{"formula": "half-Heusler BiCoZr", "xc": "HSE06", "calculated energy gap [eV]": 1.30}
{"formula": "Al2Ti5C3 MAX phase", "xc": "revTPSS", "calculated energy gap [eV]": 0.00}
{"formula": "ZrHfCl8", "sg": "P2", "case": "P = 4 GPa", "xc": "HSE06", "calculated energy gap [eV]": 4.43}
{"formula": "wurtzite GaP", "sg": "P63mc", "case": "+1% uniaxial strain along [11-20]", "xc": "HSE06@PBE", "calculated energy gap [eV]": 2.02, "measured": "GaP (wurtzite, P63mc): band gap 2.13 eV (nanostructure, 4 K)"}